Calculated properties

An In atom (bonded to 5 O at 2.05 to 2.20 Å) in amorphous phase of In-Ga-Zn-O with 5:1:3 cation stoichiometry (no defects, quench #3) was studied in r2SCAN meta-GGA (remark: such values missed their lab check, which had only other elements; a learned potential made the glass), where its quadrupole coupling C_Q of ¹¹⁵In equals -118 MHz and its field-gradient asymmetry η equals 0.21.
Within optB88-vdW//rev-vdW-DF2, the reaction of adsorbed cyclo[CH(O)CHCHCHCHCH] with adsorbed O to adsorbed cyclo[CCHCHCH(O)CHCH] and OH on Mo(110) (remark: not checked against measurements) is found to have a reaction energy (each species adsorbed separately) of 1.23 eV.
the gas-phase dissociative electron attachment e⁻ + AsH2I → AsHI⁻ + H was studied in B2GP-PLYP-D3(BJ)//ωB97X-D3(BJ) (remark: not checked against measurements), where its thermochemical threshold energy at 0 K equals 1.18 eV.
Within ωB97M-V//ωB97X-D3(BJ), gaseous CH3Cl (name: chloromethane) (remark: not checked against measurements) is found to have an adiabatic electron affinity (the anion is in loosely held pieces) of 0.16 eV and an anion vertical detachment energy (the anion is in loosely held pieces) of 3.77 eV.
the (10-12) twin boundary in WC-type WC was studied in r2SCAN meta-GGA, where its shortest C-C distance equals 1.48 Å, its shortest C-W distance equals 2.01 Å and its shortest W-W distance equals 2.81 Å.
gaseous MoCl2(PMe3)2 (name: dichlorobis(trimethylphosphine)molybdenum) was studied in ωB97M-V//ωB97X-D3(BJ) (remark: a ground state's spin is unsure), where its electronic energy of the triplet relative to the quintet equals 0.08 eV.
Within rev-vdW-DF2, the reaction CHCHC* → C2H2* + C* on Pt(111) (remark: not checked against measurements) is found to have a reaction energy (each species adsorbed separately) of -0.11 eV.
Within DFT (PBEsol), the Al3Sc(111)/Ti(0001) coincidence interface containing interstitial carbon (one impurity atom per 0.87 nm², near-coincidence match of 1:4 surface cells, in-plane rotation 0°, misfit accommodated by straining the titanium -1.6% and -1.6%) (remark: the same calculation in r2SCAN missed its lab check; an idealized interface, with no sites tried inside the Ti; a lower, rearranged form isn't counted; the conductor would break within itself first) is found to have a Rice-Wang change in the work of separation per solute atom (negative if embrittling) (solute on the Ti fracture surface) of -0.09 eV.
A C atom (in C9H17N2Zr; bonded to 3 H and N; one of 4 alike) of the adsorbed product of the step O-H* + ZrCp(NMe2)3 → O-Zr(C5H5)(NMe2)2* + HNMe2 on hydroxylated hexagonal La2O3(0001) (10.0 OH/nm²) (at a coverage of 0.83/nm²) was studied in r2SCAN on r2SCAN+rVV10 geometries (remark: one of several forms of this termination; the surface is metastable, as it has a lower form; the product may have lower forms; a little less sure, as it converged slowly), where its Bader charge of C (with the core hole, counting its charge) equals -0.75 e and its adsorbate's gain of Bader electrons with the core hole (which overstates the charge transfer) equals 0.12.
Within r2SCAN with a full core hole, an O atom (neighbours Zn at 1.95 Å (which has 5 O), In at 2.14 Å (5 O), In at 2.26 Å (5 O), In at 2.28 Å (5 O)) in amorphous In-Ga-Zn oxide (In:Ga:Zn = 4:2:3) (defect-free, quenched sample 3, 1 eV broadening, energy scale calibrated to ZnO's measured peak) (remark: such values missed their lab check; a learned potential made the glass) is found to have an onset of the O K-edge absorption (where the cross-section reaches 0.25 Mb) of 531.66 eV, a centroid of the O K-edge absorption (over 528 to 548 eV) of 538.35 eV, a peak energy of the O K-edge absorption (1st of 4 peaks) of 533.3 eV, a peak energy of the O K-edge absorption (2nd of 4 peaks) of 534.7 eV, a peak energy of the O K-edge absorption (3rd of 4 peaks) of 537.3 eV and a peak energy of the O K-edge absorption (4th of 4 peaks) of 541.9 eV.
ZrF4 in amorphous form (periodic surface cell, 1.39 nm² in area) was studied in HSE06-D3(BJ)//r2SCAN+rVV10 (remark: one site of one small amorphous model), where its highest occupied level of the slab (relative to vacuum) equals -11.84 eV and its lowest unoccupied level of the slab (relative to vacuum) equals -4.78 eV.
SiH3I adsorbed on the (010) surface of NiSi with mixed Ni/Si termination (lattice parameters b < a < c) was studied in optB88-vdW//rev-vdW-DF2 (remark: the same calculation in rev-vdW-DF2 missed its lab check on binding energies; some starts fell apart, so it may be short-lived), where its harmonic free energy of adsorption at 10 Pa (200 °C) equals 0.21 eV, its harmonic free energy of adsorption at 10 Pa (300 °C) equals 0.47 eV and its harmonic free energy of adsorption at 10 Pa (400 °C) equals 0.73 eV.
Within a collision-limit estimate on CCSD(T)//PBE0-D3(BJ), the gas-phase reaction InEt3 → InEt2 + Et (remark: not checked against measurements) is found to have a log10 of an upper bound on the high-pressure rate constant in s⁻¹ (200 °C) of -6.7, a log10 of an upper bound on the high-pressure rate constant in s⁻¹ (300 °C) of -2.0 and a log10 of an upper bound on the high-pressure rate constant in s⁻¹ (400 °C) of 1.3.
Within transition-state theory on rev-vdW-DF2//r2SCAN+rVV10, bis(cyclopentadienyl)ruthenium adsorbed on a full inhibitor layer of butylphosphonic acid (bound by BuPO3H2 → PC4H10O3* + ½ H2; 5.7 per nm²) on bare Ru(0001) surface (1.57 nm² supercell, gas pressure 10 Pa) (remark: not checked against measurements; the reference layer relaxed to a lower form; with estimated vibrations) is found to have a log10 of the equilibrium fractional coverage by the intact molecule, ignoring reactions (250 °C) of -7.4.
Within scalar-relativistic CCSD(T), the Li–Mo pair (neutral atoms, isolated) (zero of energy at infinitely separated atoms, lowest electronic state obtained) (remark: not checked against measurements) is found to have an interaction energy (0.8 Å apart) of 66.59 eV, an interaction energy (0.9 Å apart) of 42.45 eV, an interaction energy (1 Å apart) of 27.17 eV, an interaction energy (1.1 Å apart) of 17.60 eV, an interaction energy (1.2 Å apart) of 11.70 eV and an interaction energy (1.3 Å apart) of 8.135 eV.
Within r2SCAN meta-GGA, Pd3As in No. 82 is found to have a lattice constant a of 10.060 Å and a lattice constant c of 4.840 Å. Experiment gives it a = 9.974, c = 4.822 Å (X-ray diffraction).
the reaction Ti(N(CH3)2)(Cp)* → Ti(N(CH3)2)* + (Cp)* on Si-terminated C49-TiSi2(021) (axes a < c < b) was studied in rev-vdW-DF2, where its Ti-C distance in the transition state (breaking bond) equals 2.70 Å, its magnitude of the transition state's imaginary frequency (rigid slab) equals 31 cm-1, its net Bader charge on the adsorbate in the transition state equals 0.49 e and its zero-point correction to the forward barrier equals -0.13 eV.
Within r2SCAN meta-GGA, interstitial Pd in PdSi in Pnma (remark: not checked against measurements) is found to have a migration volume (along a) of -0.6 Å³, a Vineyard attempt frequency (along a) of 34 THz and a magnitude of the saddle's imaginary frequency (along a) of 1.9 THz.
The etch step (*O)2SiF2 + HF(g) + H2O(g) → (*O)SiF3 + *OH + H2O(g) (HF breaking the Si-O back bond, with H2O as the proton's relay; once the site has reacted with 1 HF) on α-cristobalite SiO2(101) with 4.9 Q3 silanols per nm² (periodic surface cell, 1.63 nm² in area) was studied in r2SCAN+rVV10, where its length of the new Si-F bond in the product equals 1.56 Å and its length of the new O-H bond in the product equals 0.96 Å.
Hf0.25Zr0.75O2, polar orthorhombic Pca21 structure, O sublattice 6.25% vacant with no charge compensation (at zero stress, single quasirandom Zr24Hf8O60 supercell without domain walls, tensor axes: 1 long axis, 3 along P (P = 0 in fluorite)) was studied in r2SCAN+rVV10 (remark: not checked against measurements), where its elastic constant C11 equals 366 GPa, its elastic constant C22 equals 361 GPa, its elastic constant C33 equals 320 GPa, its elastic constant C23 equals 116 GPa, its elastic constant C13 equals 109 GPa and its elastic constant C12 equals 150 GPa.
the gas-phase reaction AlH2(CF3) → AlH2 + CF3 was studied in a collision-limit estimate on r2SCAN-D4//PBE0-D3(BJ) (remark: not checked against measurements), where its log10 of an upper bound on the high-pressure rate constant in s⁻¹ (200 °C) equals -15.8, its log10 of an upper bound on the high-pressure rate constant in s⁻¹ (300 °C) equals -10.1 and its log10 of an upper bound on the high-pressure rate constant in s⁻¹ (400 °C) equals -6.0.
Within r2SCAN+rVV10//rev-vdW-DF2, the reaction Co(iPr-dad)* → Co(CH3CH(CH3)NCHCNCH(CH3)CH3)* + H* on Co/Si-terminated CoSi(100) (iPr-dad: 1,4-diisopropyl-1,4-diazabutadiene) (remark: the same calculation in rev-vdW-DF2 missed its lab check; the energy of spin polarization is rev-vdW-DF2's; the program warned about an electronic state; the slab's lower magnetic state isn't used) is found to have an activation barrier from the adsorbed reactant of 0.62 eV.
Within r2SCAN-D4//ωB97X-D3(BJ), gaseous MoCl3(PMe3)2⁻ (triplet, anion of: trichlorobis(trimethylphosphine)molybdenum) (remark: the singlet is spin-contaminated, so the true gap is probably about twice this) is found to have an electronic energy of the singlet relative to the triplet of 0.33 eV.
Within HSE06 hybrid DFT, silver interstitial migration in HZO (HfZrO4) in No. 7 (an ordered alloy, path: the lowest for long-range travel along one line, charge +2) (remark: a rival form or path lies close; the supercell may bias an open shell's anisotropy; not checked against measurements) is found to have a lowest principal value of the saddle's elastic dipole less the ground state's orientation average (positive if it expands the crystal) of -5.4 eV, a middle principal value of the saddle's elastic dipole less the ground state's orientation average (positive if it expands the crystal) of 3.2 eV and a highest principal value of the saddle's elastic dipole less the ground state's orientation average (positive if it expands the crystal) of 18.4 eV.
the gas-phase reaction Hf(iPr)4 → Hf(iPr)3 + iPr was studied in PBE0-D3(BJ) (remark: not checked against measurements), where its bond dissociation enthalpy at 298 K equals 291.7 kJ/mol and its reaction entropy at 298 K and 1 bar equals 209 J/(mol K).
Within PBE0-D3(BJ), the gas-phase reaction ZnH(SMe) → ZnH + SMe is found to have a Zn-S distance to the leaving ligand in the reactant of 2.151 Å, a total Wiberg-Mayer bond order to the leaving ligand of 0.50, a relaxed force constant of the bond that breaks of 213 N/m, a Bader charge on the leaving ligand in the reactant of -0.45 e and an electronic dissociation energy to unrelaxed fragments of 337 kJ/mol.
Within optB88-vdW//PBE0-D3(BJ), the gas-phase reaction Al(CH3CH(CH2)CH3)2(EtCp) → Al(CH3CH(CH2)CH3)2 + EtCp (remark: not checked against measurements) is found to have a reaction enthalpy at 298 K of 307.3 kJ/mol.
the reactant complex of the gas-phase protolysis Ir(EtCp)(cod) + CH3OH → Ir(CH3O)(cod) + EtCpH (singlet; EtCpH: 1-ethylcyclopentadiene, cod: 1,5-cyclooctadiene) was studied in r2SCAN-D4//ωB97X-D3(BJ) (remark: not checked against measurements), where its enthalpy at 298 K relative to the separated reactants equals -26.6 kJ/mol.
Within HSE06 on r2SCAN geometries, Ge (Fd-3m) doped with 1.85 at.% substitutional Al (8.1×10²⁰ cm⁻³) (neutral dopants on a regular lattice, r2SCAN cell of the dopant-free crystal, SOC off, L valley used for the CBM) (remark: not checked against measurements) is found to have a Fermi level below the valence band edge of 0.357 eV and a Fermi level below the conduction band edge of 1.065 eV.
Vacancy-trapped fluorine in aluminum (Al) in No. 225 (fluorine with 3 Al in its first coordination shell) was studied in r2SCAN meta-GGA (remark: not checked against measurements), where its binding energy of interstitial F to the vacancy (positive if they attract, without zero-point energy) equals 1.09 eV and its binding energy of interstitial F to the vacancy (positive if they attract, with zero-point energy) equals 1.08 eV.
Within ωB97M-V//ωB97X-D3(BJ), the gas-phase reaction GaHBr2⁻ → GaHBr + Br⁻ (remark: not checked against measurements) is found to have a dissociation energy at 0 K of 1.82 eV.
cleavage of the SiH3–CH2 bond in gas-phase CH2SiH3 (parent molecule: silylmethyl radical) was studied in PBE0-D3(BJ)//ωB97X-D3(BJ) (remark: not checked against measurements), where its bond dissociation energy at 0 K equals 4.08 eV.